First-principles data

formula & space group & system & theory & remark & result & observed \\
\hline
Y$_5$CS$_4$ & I4/m & - & r2SCAN+rVV10 & - & volume 20.1 Å³ per atom & - \\
chalcopyrite silver gallium telluride & - & - & derived from a search for surface states (r2SCAN+rVV10) & may differ on a face or cut of like energy & share of the crystal's semilocal gap that the face keeps 100 % & - \\
tungsten aluminum boride MAB phase & - & - & r²SCAN & - & energy of formation -0.32 eV per atom & - \\
SrCu$_3$Si$_2$(11$\bar{2}$1) slab & P6/mmm & - & r²SCAN & - & work function 2.71 eV & - \\
KNbO3 & Pm-3m & - & r²SCAN & - & volume 12.8 Å³ per atom & KNbO3 (P4mm): volume = 12.98 Å³/atom (diffraction) \\
Li$_4$CdO$_3$ & R$\bar{3}$m & - & r²SCAN & - & net moment 0.00 μB per atom & - \\
ZnAlSbTe & R3m & (11-20) surface & r²SCAN & on (11−20), nearest to Al and Sb & energy of H2's fragments side by side in r2SCAN 0.27 eV & - \\
YTa(PO4)2(SO4) & Cc & - & DD-r2SCANH with spin-orbit coupling & - & theoretical band gap 6.84 eV & - \\
aluminate sodalite Sr$_4$Al$_6$O$_{12}$Se & - & - & an estimate of Ce³⁺'s light (r2SCAN+U ΔSCF and a learned potential's force constants, scaled to measurement) & - & estimated energy of Ce³⁺'s 5d-4f emission 3.66 eV & - \\
CrB-type tantalum monoboride(130) slab & - & - & r²SCAN & - & work function 4.68 eV & TaB (Cmcm): work function = 2.9 eV \\
Al8BiAs7 & F-43m & (110) surface & r2SCAN+rVV10 & - & surface energy 0.87 J/m² & - \\
Ti$_3$N$_2$ & R$\bar{3}$c & - & r2SCAN+rVV10 & - & bulk modulus 245 GPa & - \\
SrPdGa$_3$ & Cmcm & - & GGA-PBEsol & - & energy of formation -0.64 eV per atom & - \\
SrZn$_7$O$_8$ & Cm & - & HSE & - & volume 12.8 Å³ per atom & - \\
InAl$_2$N$_3$(010) slab & Cmc2$_1$ & - & r²SCAN & - & surface energy 1.92 J/m² & - \\
stibioclaudetite (SbAsO$_3$) & - & - & r2SCAN+rVV10 & - & bulk modulus 24 GPa & - \\